First-principles data

Compound & Space group & observed & Functional & Result \\
\hline
calcium copper oxide Ca₂CuO₃ & Immm & - & r2SCAN+D4 & formation enthalpy -2.4 eV/atom \\
Laves phase RbBi₂ & - & a = 9.609 Å (C15) & B3LYP & a 9.835 angstrom \\
rock-salt VO & Fm-3m & - & PBE0 & spin contribution to the V magnetic moment 2.16 μB \\
titanium silicide Ti₅Si₃ & P6₃/mcm & a = 7.47, c = 5.16 Å (D8_8, Mn5Si3 type) & r2SCAN0 & a 7.397 angstrom; length of lattice vector c 5.101 angstrom \\
ErVO4 & I41/amd & bulk modulus = 136 GPa (from Brillouin-scattering elastic constants) & r2SCAN, Reuss's bound at 300 K & bulk modulus B_0 144 GPa \\
macedonite (PbTiO₃) & - & - & HSEsol & calculated direct band gap 3.92 eV \\
3C-SiC & F4̄3m & a = 4.37 Å (zincblende) & LAK & a 4.367 angstrom \\
LuAu₂ intermetallic & I4/mmm & a = 3.623, c = 8.875 Å (MoSi2 type) & r2SCAN0 & a 3.640 angstrom; length of lattice vector c 8.944 angstrom \\
B2 YIr & - & formation enthalpy = -132 kJ/mol, or -0.683 eV/atom (powder, direct synthesis calorimetry at 1473 K) & rev-vdW-DF2 & formation enthalpy -0.8 eV/atom \\
AgInTe2 & I-42d & volume = 33.02 Å³/atom (diffraction) & r2SCAN+D3 & atomic volume 33 Å³/atom \\
chalcopyrite LiGaTe2 & I-42d & - & revPBE+D3 & formation enthalpy -0.6 eV/atom \\
K₂Ca(CO₃)₂ & R3̄m & - & r2SCAN+D4 & polycrystalline shear modulus G 24.1 GPa; polycrystalline elastic modulus E 63.0 GPa; ν (polycrystalline) 0.309; elastic stiffness c11 133 GPa; elastic stiffness c12 42.8 GPa; elastic stiffness c13 34.2 GPa \\
ZrIr & Pm-3m & - & revPBE & net magnetic moment μ 0.0 μB per atom \\
BiCuOSe & P4/nmm & - & SCAN & formation enthalpy -0.6 eV/atom \\
CeCoIn5 & P4/mmm & bulk modulus = 78.2 GPa (tetragonal HoCoGa5 type, powder, 295 K, high-pressure x-ray diffraction) & RPBE & bulk modulus B_0 58 GPa \\
gadolinium gallium garnet (Gd₃Ga₅O₁₂) & - & volume = 11.87 Å³/atom (diffraction) & PBEsol & atomic volume 12 Å³/atom \\
γ′-Ni3Al & Pm-3m & ordered moment = 0.075 μB (cubic Cu3Au type (L1_2), for Ni, magnetisation) & r²SCAN & spin contribution to the Ni magnetic moment 0.37 μB \\
ytterbium chloride YbCl₂ & Pbca & a = 6.7, b = 13.18, c = 6.96 Å (diffraction, on the paper's own axes) & r2SCAN+D4 & a 6.617 angstrom; b 12.914 angstrom; length of lattice vector c 6.878 angstrom \\
thallium tantalum sulfide Tl₄Ta₂S₁₁ & P1̄ & - & HSE06, corrected for spin-orbit coupling & calculated E_gap 2.3 eV \\
defect chalcopyrite CdGa2S4 & I-4 & band gap = 3.44 eV (single crystal, photoelectric measurements) & HSE06+D3 & calculated E_gap 3.4 eV \\
Lu5Sn3 & P63/mcm & - & optB88-vdW & a 8.718 angstrom; length of lattice vector c 6.352 angstrom \\
LaCuOTe & P4/nmm & - & LAK & formation enthalpy -2.0 eV/atom \\
L21-Ni₂TiAl & - & - & LDA & atomic volume 12 Å³/atom \\
iron titanium oxide Fe₂TiO₄ & Imma & - & RPBE & a 5.939 angstrom; b 6.065 angstrom; length of lattice vector c 8.701 angstrom \\